Computed values

BaSc(BO3)2 (space group C2/c, no. 15) by HSE06 -> largest unsigned sphere-projected magnetic moment among oxygen sites 0.16 Bohr magnetons
RbNaCoBr4 (space group P21/m) by HSE06 -> largest unsigned sphere-projected magnetic moment among cobalt sites 2.60 Bohr magnetons
CsGaUBr6 (space group P-31c, no. 163) by HSE06 -> largest unsigned sphere-projected magnetic moment among uranium sites 1.95 Bohr magnetons
LaRhBi2 (space group I4/mmm) by HSE06 -> largest unsigned sphere-projected magnetic moment among rhodium sites 0.62 Bohr magnetons
BaN (space group C2/m, no. 12) by HSE06 -> largest unsigned sphere-projected magnetic moment among nitrogen sites 0.19 Bohr magnetons
SrNi2Fe2O7 (space group I4/mmm, no. 139) by HSE06 -> largest unsigned sphere-projected magnetic moment among iron sites 3.62 Bohr magnetons, largest unsigned sphere-projected magnetic moment among nickel sites 1.47 Bohr magnetons, largest unsigned sphere-projected magnetic moment among oxygen sites 0.10 Bohr magnetons
Y3Al3Cr2O12 (space group Ia-3d, no. 230) by HSE06 -> largest unsigned sphere-projected magnetic moment among chromium sites 2.49 Bohr magnetons
Ca4Mg4O(PO4)4F3 (space group C2, no. 5) by HSE06 -> largest unsigned sphere-projected magnetic moment among oxygen sites 0.76 Bohr magnetons
KMoH2Cl8 (space group P-1, no. 2) by HSE06 -> largest unsigned sphere-projected magnetic moment among molybdenum sites 0.69 Bohr magnetons
PdAlF6 (space group P-1) by HSE06 -> largest unsigned sphere-projected magnetic moment among palladium sites 0.65 Bohr magnetons
Sr4AgF10 (space group R-3m) by HSE06 -> largest unsigned sphere-projected magnetic moment among silver sites 0.67 Bohr magnetons
K6FeBr8 (space group I4/mmm) by HSE06 -> largest unsigned sphere-projected magnetic moment among iron sites 3.69 Bohr magnetons
Na6Mn3Br14 (space group P3) by HSE06 -> largest unsigned sphere-projected magnetic moment among manganese sites 4.42 Bohr magnetons
CeUO4 (space group R-3m, no. 166) by HSE06 -> largest unsigned sphere-projected magnetic moment among cerium sites 0.93 Bohr magnetons, largest unsigned sphere-projected magnetic moment among uranium sites 0.89 Bohr magnetons
Sr2MnWO6 (space group P21/c, no. 14) by HSE06 -> largest unsigned sphere-projected magnetic moment among manganese sites 4.22 Bohr magnetons [measured: ordered moment = 4.54 μB (for Mn, 2.4 K, neutron powder diffraction)]
NiGeIrO6 (space group P-31c) by HSE06 -> largest unsigned sphere-projected magnetic moment among nickel sites 1.72 Bohr magnetons, largest unsigned sphere-projected magnetic moment among iridium sites 1.11 Bohr magnetons, largest unsigned sphere-projected magnetic moment among oxygen sites 0.17 Bohr magnetons
CdIrCl6 (space group C2, no. 5) by HSE06 -> largest unsigned sphere-projected magnetic moment among iridium sites 0.59 Bohr magnetons
RbSrTiCl6 (space group Cc, no. 9) by HSE06 -> largest unsigned sphere-projected magnetic moment among titanium sites 0.82 Bohr magnetons
Zr9VO20 (space group P1) by HSE06 -> largest unsigned sphere-projected magnetic moment among vanadium sites 0.79 Bohr magnetons
Na2SrLaF8 (space group I-4m2, no. 119) by HSE06 -> largest unsigned sphere-projected magnetic moment among fluorine sites 0.13 Bohr magnetons
NaPdCl4 (space group P21/c, no. 14) by HSE06 -> largest unsigned sphere-projected magnetic moment among palladium sites 0.57 Bohr magnetons, largest unsigned sphere-projected magnetic moment among chlorine sites 0.16 Bohr magnetons
BaLa4Cu5O12 (space group P4/m) by HSE06 -> largest unsigned sphere-projected magnetic moment among copper sites 0.67 Bohr magnetons
MgZn4Co6O16 (space group Cm) by HSE06 -> largest unsigned sphere-projected magnetic moment among cobalt sites 0.99 Bohr magnetons, largest unsigned sphere-projected magnetic moment among oxygen sites 0.22 Bohr magnetons
LiCd2CrF8 (space group Cmmm, no. 65) by HSE06 -> largest unsigned sphere-projected magnetic moment among chromium sites 2.44 Bohr magnetons
CsKCuBr4 (space group P21/m, no. 11) by HSE06 -> largest unsigned sphere-projected magnetic moment among copper sites 0.60 Bohr magnetons
Ni6SnS2 (space group I4mm, no. 107) by HSE06 -> largest unsigned sphere-projected magnetic moment among nickel sites 0.97 Bohr magnetons
PbNpO2(TeO3)2 (space group C2/m, no. 12) by HSE06 -> largest unsigned sphere-projected magnetic moment among neptunium sites 0.83 Bohr magnetons
BaHoCo4O7 (space group Cmc21, no. 36) by HSE06 (remark: 4f moments left out) -> largest unsigned sphere-projected magnetic moment among cobalt sites 2.86 Bohr magnetons, largest unsigned sphere-projected magnetic moment among oxygen sites 0.14 Bohr magnetons
CaMoF6 (space group C2/m, no. 12) by HSE06 -> largest unsigned sphere-projected magnetic moment among molybdenum sites 1.10 Bohr magnetons
InMo4Se8 (space group F-43m, no. 216) by HSE06 -> largest unsigned sphere-projected magnetic moment among molybdenum sites 0.25 Bohr magnetons
FrZnVP6O18 (space group P1, no. 1) by HSE06 -> largest unsigned sphere-projected magnetic moment among vanadium sites 1.58 Bohr magnetons
Ba2ScSnO6 (space group Fm-3m, no. 225) by HSE06 -> largest unsigned sphere-projected magnetic moment among oxygen sites 0.18 Bohr magnetons